First-principles data

Cd2SnSe2Te (Immm, #71); GGA-PBE; electronic DOS in a window of about ±0.2 eV centered on the Fermi energy 0.193 states/eV per atom
Bi2Se (P-3m1, #164), +1.2% axial strain in the [11-20] direction; PBE+D3(BJ); uniaxial normal stress (compression negative) 0.505 GPa
Ti3Hf3N4O6 (Cm, #8), +1.2% equibiaxial strain in (001); r²SCAN (remark: doubtful); hole effective mass (harmonic mean over directions) 1.559 m_0; strain energy E_s 4.585 meV per atom
ordered Cd0.5Zn0.5Se (P-3m1, #164), at the lattice parameters of CdZnTe2; HSE; calculated min. direct gap 2.102 eV; vs expt.: unstrained Cd0.5Zn0.5Se (alloy, F-43m): band gap 2.1 eV (experimental value quoted from Adachi's 2009 compilation)
Pb5S3Te2 (R-3m), +1.6% biaxial strain in the (0001) plane; GGA-PBEsol; hole effective mass (harmonic mean over directions) 0.119 m_0; strain energy E_s 3.208 meV per atom; mean in-plane stress σ_∥ (positive = tensile) 1.132 GPa
CoK2Se2O6 (C2/m, #12); PBE+U; formation energy per atom -1.62 eV per atom
MnNaAs (P4/nmm, #129); GGA-PBE; highest spin magnetic moment among all atomic sites 3.427 Bohr magnetons; vs expt.: ordered moment 4.01 μB (for Mn, at 14 K, by neutron diffraction)
La2BeSb2S (P-6m2, #187); r2SCAN+rVV10; formation energy per atom -0.85 eV per atom
GaBP2 (P3m1, #156), +2% equibiaxial strain in (0001); GGA-PBEsol; strain energy E_s 9.616 meV per atom; mean in-plane stress σ_∥ (positive = tensile) 4.767 GPa
Ge3N4 (germanium(IV) nitride) (I-43d, #220); HSE06@PBE; calculated min. direct gap 3.389 eV
rock-salt cadmium sulphide (Fm-3m, #225); MACE-MPA-0+D3(BJ) (machine-learned potential); formation energy per atom -0.64 eV per atom; vs expt.: CdS (greenockite, P63mc): formation enthalpy -161.9 kJ/mol (298.15 K)
rock-salt sodium fluoride, pressure: 4 GPa; LDA; calculated electronic band gap 6.52 eV; vs expt.: NaF (Fm-3m) at ambient pressure: band gap 11.5 eV (approximate)
Ba3ZrPb2O9 (P-3m1); GGA-PBEsol; elastic modulus C33 223.8 GPa; elastic modulus C44 82.30 GPa
PtSnWSe6 (P3m1), at 1 GPa; rev-vdW-DF2; change in cell volume -2.700 %
ordered Mo0.5W0.5O3 (P4mm, #99), +2.25% equibiaxial strain in (001); PET-MAD-S 1.6 (machine-learned potential); strain energy E_s 16.22 meV per atom; mean in-plane stress σ_∥ (positive = tensile) 8.217 GPa
ordered Zr0.5Hf0.5O2 (P-4m2, #115); LDA (VWN); calculated min. direct gap 4.228 eV